Calculated properties

[LDA] cubic perovskite MoPbO3, under 4 GPa: DOS near EF (about ±0.2 eV) = 0.391 states/eV per atom
[PBE] GeSi5N8 [Pm], +1.5% biaxial strain in the (001) plane: theoretical minimum direct band gap = 3.933 eV
[PBE] CuPb4Se4S4 [R3m], +2.4% biaxial strain in the (0001) plane: DOS near EF (about ±0.4 eV) = 0.581 states/eV per atom, E_strain = 5.337 meV per atom, mean in-plane stress σ∥ (positive = tensile) = 1.278 GPa
[HSE06] Pb4SeTe3 [R-3m], +1.5% uniaxial strain along [11-20]: theoretical energy gap = 1.1 eV
[PBE] HfZrMo2O8 [P2/m]: effective mass of electrons = 0.88 m_0
[PBEsol] Cd2SrSi2 [P-3m1] (remark: doubtful): in-plane Drude plasma frequency = 4.515 eV, bare c-axis plasma frequency ωp,c = 4.277 eV, product of resistivity and electron mean free path along the c direction = 16.02 10⁻¹⁶ Ω m²
[GW (G0W0 from PBE)] scandium orthoaluminate (ScAlO3) [R32], (10-10) in-plane biaxial strain of +1.5%: theoretical minimum direct band gap = 7.015 eV
[optB88-vdW] ordered Mo0.25W0.75 [Fm-3m]: volume = 16 Å^3/atom
[r²SCAN] VCsI3 [P6_3/mmc], collinear AFM, moments changing sign from one (10-10) plane to the next: magnetic moment = 0.0 μ_B/atom
[PBE] CdSnSe2 [P4/mmm], uniaxial [001] strain of -2.4%: volume = 25 Å^3/atom
[r²SCAN] molybdenum monocarbide (MoC) [Fm-3m], lattice parameters set to VC values (remark: doubtful): Fermi-surface average of vF = 7.261 10⁵ m/s
[PET-OMat-S (machine-learned potential)] ordered Mg0.75Zn0.25O [P-43m], (001) in-plane biaxial strain of -0.5%: volume = 12 Å^3/atom
[WC] rutile iron difluoride [P4_2/mnm], uniaxial [100] strain of +2%: volume = 12 Å^3/atom [experiment: unstrained FeF2 (P42/mnm): volume 12.16 Å³/atom (diffraction)]
[RPBE] PtPdSnSi [Pmc21]: enthalpy of formation = -0.4 eV per atom
[PBE] m-hafnium dioxide: d_min(Hf–any atom) = 2.060 angstrom
[HSE06] wurtzite Si0.5Ge0.5: theoretical energy gap = 1.0 eV [experiment: Si0.5Ge0.5 (alloy, amorphous): optical gap 1.43 eV (film, hydrogenated a-Si,Ge:H, about 50 at.% Ge, magnetron sputtered, Tauc plot)]